When Ti2ReB6 (space group P-6m2, no. 187) is calculated with PBE, the formation energy from the elements is -0.6 eV per atom.
When Fe8Si3O16 (space group Pm, no. 6) is calculated with HSE06, the formation energy from the elements is -2.1 eV per atom.
We ran r2SCAN on Sc2AlB2 (space group Cmmm, no. 65) and found that its formation energy from the elements is -0.7 eV per atom.
We ran r²SCAN+rVV10 on KNi2AlO6 (space group Cmcm, no. 63) and found that its formation energy from the elements is -1.8 eV per atom.
When LiInSi2O6 (space group C2/c) is calculated with r2SCAN, the formation energy from the elements is -2.7 eV per atom.
When LiCoPdF6 (space group P-31c, no. 163) is calculated with r2SCAN, the formation energy from the elements is -2.2 eV per atom.
When CuVF8 (space group P-1, no. 2) is calculated with r²SCAN+U, the formation energy from the elements is -2.2 eV per atom.
When zircon-type titanium orthosilicate (no spin) is calculated with PBE, the formation energy from the elements is -2.8 eV per atom.
When Na3BiCdO5 (space group P-1, no. 2) is calculated with r2SCAN, the formation energy from the elements is -1.5 eV per atom.
We ran r²SCAN+rVV10 on Tl2HgTiSe4 (space group Fddd, no. 70) and found that its formation energy from the elements is -0.7 eV per atom.
We ran PBE on NdScSb (space group I4/mmm, no. 139) and found that its formation energy from the elements is -0.9 eV per atom.
When Ba2TeCl3 (space group P-1, no. 2) is calculated with r²SCAN+rVV10, the formation energy from the elements is -2.6 eV per atom.
When UNbO4(OH)2 (space group Pc, no. 7) is calculated with r²SCAN+rVV10, the formation energy from the elements is -2.5 eV per atom.
We ran r2SCAN on TlAtF6 (space group R-3, no. 148) and found that its formation energy from the elements is -1.9 eV per atom.
We ran PBE on SrCa2Bi2 (space group P-3m1, no. 164) and found that its formation energy from the elements is -0.9 eV per atom.
We ran r2SCAN on LiTlF4 (space group I41/a, no. 88) and found that its formation energy from the elements is -2.4 eV per atom.
We ran r²SCAN+rVV10 on KGeP (space group P63mc, no. 186) and found that its formation energy from the elements is -0.4 eV per atom.
We ran HSE06 on Rb2LiLu(BO3)2 (space group P-3m1, no. 164) and found that its formation energy from the elements is -2.5 eV per atom.
When caesium ozonide (CsO3) (space group P21/m, no. 11) is calculated with r2SCAN, the formation energy from the elements is -0.7 eV per atom.
When sodium lutetium tetrafluoride (NaLuF4) (space group P4/mmm, no. 123) is calculated with r2SCAN, the formation energy from the elements is -3.9 eV per atom.
When hexagonal barium cobaltate is calculated with r²SCAN+U+rVV10, the formation energy from the elements is -2.0 eV per atom.
When YCrRuB6 (space group Imm2, no. 44) (no spin) is calculated with r2SCAN, the formation energy from the elements is -0.5 eV per atom.
When Li2Ca (space group P4/mmm, no. 123) is calculated with r2SCAN, the formation energy from the elements is 0.1 eV per atom. Experimentally, Li2Ca (P63/mmc) has a formation enthalpy of -8.701 kJ/mol (solution calorimetry in liquid Sn).
When GaCrO3 (space group C2/m, no. 12) is calculated with r²SCAN+U, the formation energy from the elements is -2.3 eV per atom.
We ran PBE on BaBi2F8 (space group R-3m) and found that its formation energy from the elements is -2.7 eV per atom.
We ran r²SCAN+rVV10 on silver(I) selenide (Ag2Se) (space group Cmcm, no. 63) and found that its formation energy from the elements is -0.1 eV per atom. Experimentally, Ag2Se (α (naumannite), P212121) has a formation enthalpy of -42.73 kJ/mol, or -0.1476 eV/atom (solid-state EMF cell).
When Y6Fe9Co4Sb (space group I4/mcm) is calculated with r2SCAN, the formation energy from the elements is -0.2 eV per atom.
We ran r2SCAN on MnFeGe4 (space group Cm, no. 8) and found that its formation energy from the elements is 0.2 eV per atom.
We ran r2SCAN on Gd2CH2 (space group P-3m1, no. 164) and found that its formation energy from the elements is -0.6 eV per atom.
We ran PBE on LiMnSnS4 (space group Imma, no. 74) and found that its formation energy from the elements is -0.7 eV per atom.
We ran r²SCAN+rVV10 on Al2(CN2)3 (space group C2/m) and found that its formation energy from the elements is -0.5 eV per atom.
When FeCo2P (space group I-4, no. 82) is calculated with PBE, the formation energy from the elements is -0.4 eV per atom.